First-principles data

| crystal | space group | case | functional | remark | result | expt. |
|---|---|---|---|---|---|---|
| ZnTe | F-43m, no. 216 | - | DFT-r2SCAN | doubtful: it includes the strain energy of another functional's geometry | enthalpy of formation -0.57 eV/atom | formation enthalpy = -119.2 kJ/mol (zincblende, 298 K) |
| RbSrLaWO6 | F-43m | - | DFT-PBEsol | - | computed electronic band gap 2.43 eV | - |
| Al2Ga2InSb5 | Imm2, no. 44 | - | SCAN | - | computed electronic band gap 0.42 eV | - |
| Zr2As3PS12 | Pm, no. 6 | under +2.25% shear between [001] and [010] | DFT-PBEsol | - | hole eff. mass (directional harmonic avg.) 0.881 m_e | - |
| ZnCdMg2S4 | I-42m, no. 121 | - | DFT (LDA) | - | conduction-band effective mass 0.19 m_e | - |
| cubic TiCaO3 | - | - | GW (G0W0 from PBE) | - | computed electronic band gap 3.40 eV | TiCaO3 (Pnma): band gap = 3.6 eV (approximate) |
| HfSi2O6 | C222, no. 21 | - | AM05 | doubtful: it includes the strain energy of another functional's geometry | enthalpy of formation -2.84 eV/atom | - |
| CdZnTe2 | R3m, no. 160 | under biaxial strain of +0.75% in the (0001) plane | MACE-MPA-0 (machine-learned potential) | - | atomic volume 33.6 Å3/atom | - |
| CuAl | R-3m, no. 166 | - | DFT-PBEsol | - | DOS within ~0.2 eV of E_F 0.332 states/eV per atom | - |
| SiSn | Pm-3m, no. 221 | - | SevenNet-l3i5 (machine-learned potential) | - | total energy with respect to the R-3m structure 266.3 meV per atom | - |
| NiClI | - | sheet | WC | - | lowest zone-center optical phonon frequency (negative if imaginary) 111.8 cm⁻¹ | - |
| MnAg4O3 | Ama2, no. 40 | - | DFT-r2SCAN | - | maximum local spin moment 4.350 μ_B | - |
| CrVO4-type FePO4 | - | under biaxial strain of +2% in the (001) plane | DFT-PBEsol | - | maximum local spin moment 3.850 μ_B | FePO4 (Pnma): ordered moment = 4.15 μB (for Fe, at 2 K, by neutron diffraction, on a powder) |
| Cr2Ca2SrO7 | Cmcm, no. 63 | - | PBE+U | - | atomic volume 12.0 Å3/atom | - |
| Cd4S3Se | Pm, no. 6 | - | PET-OMat-S (machine-learned potential) | - | enthalpy of formation -0.64 eV/atom | - |
| CuRhCs4C4 | P-3m1, no. 164 | - | HSE03 | - | computed electronic band gap 1.39 eV | - |